First-principles data

AM05 run on trigonal BaPb₂Te₃ (space group P-3m1), +0.5% biaxial strain in the (0001) plane finished: V/N = 36.8 Å³ per atom
DFT-r2SCAN run on tetragonal ScNbCoZn (space group P4mm) (remark: doubtful: the cells may be in different spin or electronic states, so their differences needn't come from the stated change) finished: V/N = 15.8 Å³ per atom
PET-OMAD-S (machine-learned potential) run on trigonal V₄Mo₃Ru₂ (space group P-3m1), at 8 GPa finished: V/N = 13.3 Å³ per atom
DFT-r2SCAN run on tetragonal SrRu₂Pb₂ (space group I4/mmm) finished: V/N = 24.4 Å³ per atom
DFT-PBEsol run on cubic NaHg (space group Pm-3m), at 4 GPa finished: V/N = 21.4 Å³ per atom [measured: NaHg (Cmcm) at ambient pressure: volume 25.26 Å³/atom (diffraction)]
DFT-HSE06 run on orthorhombic BaCu₂TiS₄ (space group I222) finished: V/N = 23.1 Å³ per atom
r2SCAN+SOC run on hexagonal ZrPo (space group P6₃/mmc), +1% uniaxial strain along [1-100] finished: V/N = 26.2 Å³ per atom [measured: unstrained ZrPo (P63/mmc): volume 24.30 Å³/atom (diffraction)]
r2SCAN+D3(BJ) run on orthorhombic Zr₂NbMoS₈ (space group Imm2) finished: V/N = 20.6 Å³ per atom